- BiInCs2IBr5 [No. 1]: DFT (PBEsol) enthalpy of formation -1.28 eV/atom
- In2HgSe2 [No. 166]: PET-OMAD-S (machine-learned potential) (remark: doubtful: it relaxed to a cell whose proportions differ from the given one's by over 8%) elastic constant C44 5.41 GPa, polycrystalline Poisson's ratio ν (Hill average) 0.256, longitudinal sound speed in the polycrystalline material 2.092 km s⁻¹, shear sound speed (polycrystalline) 1.198 km s⁻¹, θD^el 127.3 K
- Y2O2Te [No. 164]: DFT (r2SCAN) enthalpy of formation -3.22 eV/atom
- Ta2Ge [I4/mmm]: BEEF-vdW DOS near EF (about ±0.2 eV) 0.476 states/eV per atom, average band velocity magnitude at EF 5.286 10⁵ m/s, Drude plasma energy ħω_p averaged over directions 4.738 eV, unscreened plasma energy in the basal plane 4.451 eV, ħω_p,c 5.266 eV, orientation-averaged ρλ product 13.32 10⁻¹⁶ Ω m²
- Cu2GeO2 [No. 15]: DFT (r2SCAN) D_calc 6.038 g/cc, average nearest-neighbor distance 1.880 Å, length of lattice vector a 7.616 Å, b lattice parameter 7.987 Å, c-axis lattice parameter 5.467 Å, β angle of the conventional unit cell 130.0 °
- ordered AlP0.25As0.75 [No. 12]: GFN1-xTB (tight binding) maximum phonon frequency at Γ (simulation cell) 284.8 cm-1
- ThCa2S4 [No. 65]: DFT (r2SCAN) maximum phonon frequency at Γ (simulation cell) 287.0 cm-1
- Zr3C2S [No. 194]: OFR2 DOS near EF (about ±0.4 eV) 0.221 states/eV per atom
- RbI [No. 194]: r2SCAN+rVV10 mean atomic volume 48.7 Å³ per atom; vs lab value: RbI (Fm-3m): volume 49.47 Å³/atom (diffraction)
- Mg2BrI3 [Pm], +1.5% uniaxial strain along [010]: DFT (LDA) strain energy 0.990 meV per atom, σ (uniaxial, tension positive) 0.678 GPa
- Al3PAsSb [Imm2]: DFT (PBEsol) directionally averaged hole effective mass (harmonic mean) 0.239 m₀, Hill-averaged shear modulus GH 36.79 GPa, modulus of elasticity (Hill average) 93.75 GPa, polycrystalline Poisson's ratio ν (Hill average) 0.274, estimated Vickers hardness (empirical correlation) 5.555 GPa
- CuMgBa [No. 129]: WC (remark: doubtful: it relaxed to a cell whose proportions differ from the given one's by over 8%) enthalpy of formation 0.01 eV/atom
- ordered AuBr0.5I0.5 [No. 113], at 1 GPa: r2SCAN+D3(BJ) dilatation ΔV/V -4.476 %
- InRu2Ta [No. 225]: DFT (r2SCAN) length of lattice vector a 6.329 Å, D_calc 13.04 g/cc, average nearest-neighbor distance 2.741 Å
- BaSb2B2O7 [No. 155]: DFT (PBEsol) (remark: doubtful) low-frequency dielectric constant 16.8
- ordered MoS0.5Te1.5 [No. 164]: rVV10 (remark: without LO-TO splitting) ω_max(Γ) 370 cm-1